Q: What does optB88-vdW give for PtAgBr6 (C2/m)?
A: The V/N is 28 Å3/atom.

Q: What does HSE give for orthorhombic strontium zirconium oxide (#62) (+1% (100) biaxial strain)?
A: The V/N is 14 Å3/atom.
In the lab, unstrained SrZrO3 (Pnma) shows a volume of 13.79 Å³/atom (diffraction).

Task: estimate the GGA-PBEsol result for W$_{6}$Os$_{7}$ (#166).
Answer: V/N 15 Å3/atom

Task: estimate the r²SCAN result for Ba$_{3}$RhC$_{3}$N$_{3}$ (#176) (under 6 GPa).
Answer: V/N 20 Å3/atom

Task: estimate the r²SCAN result for Mo$_{3}$Co$_{2}$NiSi$_{3}$ (#156).
Answer: V/N 14 Å3/atom

Q: What does GGA-PBEsol give for HgMgSe$_{2}$ (#160)?
A: The V/N is 28 Å3/atom.

Q: What does r²SCAN give for TlKIn$_{2}$O$_{2}$ (#8) (under 2 GPa)?
A: The V/N is 21 Å3/atom.

Q: What does MACE-MPA-0+D3(BJ) (machine-learned potential) give for C$_{5}$H$_{4}$O$_{3}$ (#14) (under 8 GPa)?
A: The V/N is 8 Å3/atom.
In the lab, C5H4O3 (P21/c) at ambient pressure shows a volume of 10.32 Å³/atom (293 K, diffraction).

Q: What does GGA-PBEsol give for AuAg$_{4}$CuSn$_{4}$ (#6) (-1% (001) biaxial strain)?
A: The V/N is 21 Å3/atom.

Q: What does EAM (force field) give for Ta$_{2}$TiWCo$_{8}$ (#115) (under 8 GPa)?
A: The V/N is 12 Å3/atom.

Q: What does r²SCAN give for SrLaGaO4 (I4mm)?
A: The V/N is 13 Å3/atom.

Q: What does r²SCAN+D3(BJ) give for GaSbSe2Te (P3m1)?
A: The V/N is 26 Å3/atom.